First-principles data

At the r²SCAN level, WGeSi (C2/m) shows a length of lattice vector a of 8.625 angstrom, a unit cell dimension b of 3.266 angstrom, a c-axis lattice parameter of 6.551 angstrom, a crystallographic density Dx of 11.07 g/cm3, a mean nearest-neighbor separation of 2.607 angstrom and an angle between the a and c axes of the conventional cell of 112.3 degrees.

At the GGA-PBE level, Ta2NbCo9 (P-3m1) shows a length of lattice vector a of 5.136 angstrom, a c-axis lattice parameter of 6.292 angstrom, a crystallographic density Dx of 11.38 g/cm3 and a mean nearest-neighbor separation of 2.567 angstrom.

At the rev-vdW-DF2 level, TaAsBr (R3m) (at 1 GPa) shows a length of lattice vector a of 3.182 angstrom, a c-axis lattice parameter of 42.81 angstrom, a crystallographic density Dx of 8.912 g/cm3 and a mean nearest-neighbor separation of 2.687 angstrom.

According to GGA-PBE, Tb3Ni2Tl2P4 (P-3m1) has a length of lattice vector a of 3.981 angstrom and a c-axis lattice parameter of 17.45 angstrom.

According to GGA-PBE, Sc2Fe3Ge5 (Ibam) has a length of lattice vector a of 9.312 angstrom, a unit cell dimension b of 12.05 angstrom and a c-axis lattice parameter of 5.452 angstrom.

According to GGA-PBE, NiPb2 (Pnnm) (remark: doubtful) has a length of lattice vector a of 6.241 angstrom and a unit cell dimension b of 6.444 angstrom.

At the GGA-PBEsol level, Rh4CoAl3 (P3m1) shows a length of lattice vector a of 2.769 angstrom, a c-axis lattice parameter of 15.99 angstrom, a crystallographic density Dx of 8.625 g/cm3 and a mean nearest-neighbor separation of 2.507 angstrom.

According to GGA-PBEsol, MgHg2ZnTe4 (Pm) (at 3 GPa) has a length of lattice vector a of 7.601 angstrom, a unit cell dimension b of 4.429 angstrom, a c-axis lattice parameter of 7.717 angstrom, a crystallographic density Dx of 6.799 g/cm3, a mean nearest-neighbor separation of 2.666 angstrom and a mean distance between the mercury site and the 4 closest atoms of 2.755 angstrom.

According to GGA-PBEsol, SnSi4 (Cm) (-2.4% biaxial strain in the (001) plane) has a length of lattice vector a of 6.744 angstrom, a unit cell dimension b of 3.903 angstrom, a c-axis lattice parameter of 16.73 angstrom, a crystallographic density Dx of 3.515 g/cm3, a mean nearest-neighbor separation of 2.378 angstrom and a smallest first-neighbour distance of tin of 2.493 angstrom.

According to GGA-PBE, Ge2N2O (Cmc21) (+1.2% uniaxial strain along [001]) has a length of lattice vector a of 9.414 angstrom, a unit cell dimension b of 5.834 angstrom, a c-axis lattice parameter of 5.242 angstrom, a crystallographic density Dx of 4.367 g/cm3, a mean nearest-neighbor separation of 1.808 angstrom and a smallest first-neighbour distance of germanium of 1.781 angstrom. Experiment gives Ge2N2O (Cmc21) a = 9.312, b = 5.755, c = 5.105 Å (diffraction, on the paper's own axes).

At the GGA-PBE level, HgZnSe2 (P3m1) (at 1 GPa) shows a length of lattice vector a of 4.199 angstrom, a c-axis lattice parameter of 34.79 angstrom, a crystallographic density Dx of 6.625 g/cm3, a mean nearest-neighbor separation of 2.549 angstrom, a smallest first-neighbour distance of mercury of 2.648 angstrom and a largest Hg–ligand distance in the first coordination shell of 2.665 angstrom.

According to GGA-PBEsol, FeNiB2 (Imma) has a length of lattice vector a of 2.906 angstrom, a unit cell dimension b of 2.942 angstrom, a c-axis lattice parameter of 14.51 angstrom, a crystallographic density Dx of 7.289 g/cm3, a mean nearest-neighbor separation of 1.934 angstrom and a smallest first-neighbour distance of boron of 1.784 angstrom.

According to GGA-PBE, CsKCr4As4 (C2/m) (at 4 GPa) has a length of lattice vector a of 16.31 angstrom, a unit cell dimension b of 3.756 angstrom, a c-axis lattice parameter of 6.543 angstrom, a crystallographic density Dx of 5.746 g/cm3, a mean nearest-neighbor separation of 2.584 angstrom and a smallest first-neighbour distance of arsenic of 2.405 angstrom.

According to GGA-PBEsol, Cd4TeSe2S (P-42m) has a length of lattice vector a of 6.124 angstrom, a c-axis lattice parameter of 6.129 angstrom, a crystallographic density Dx of 5.542 g/cm3 and a mean nearest-neighbor separation of 2.606 angstrom.

At the r²SCAN level, Ba2BiNbO6 (P4/mmm) (at 10 GPa) shows a length of lattice vector a of 4.200 angstrom, a c-axis lattice parameter of 8.371 angstrom, a crystallographic density Dx of 7.564 g/cm3, a mean nearest-neighbor separation of 2.211 angstrom, a smallest first-neighbour distance of niobium of 1.906 angstrom and a largest Nb–ligand distance in the first coordination shell of 2.100 angstrom.

According to PBE+U, NaTlMnO4 (Cmcm) has a length of lattice vector a of 5.911 angstrom, a unit cell dimension b of 9.577 angstrom and a c-axis lattice parameter of 7.068 angstrom.